At the r²SCAN level, LaTaO<sub>4</sub> in #36 (uniaxial ε_[010] = +2%, ε<sub>⊥</sub> = 0) (remark: without LO-TO splitting) shows a highest zone-center phonon frequency of 826 cm-1. In the lab, unstrained LaTaO4 (P21/c) shows a highest zone-centre phonon of 832 cm⁻¹ (polycrystal, 97.5% dense, infrared reflectivity fit). At the HSE06+D3(BJ) level, Sc<sub>2</sub>Si<sub>4</sub>O<sub>11</sub> in #2 (lattice parameters set to Al<sub>2</sub>Si<sub>4</sub>O<sub>11</sub> values) (remark: without LO-TO splitting) shows a highest zone-center phonon frequency of 1136 cm-1. According to MACE-MPA-0 (machine-learned potential), AuAlS<sub>2</sub> in #166 (remark: without LO-TO splitting) has a highest zone-center phonon frequency of 417 cm-1. According to PET-OMat-S (machine-learned potential), Ta<sub>4</sub>Nb<sub>3</sub>W in #123 (remark: without LO-TO splitting) has a highest zone-center phonon frequency of 199 cm-1.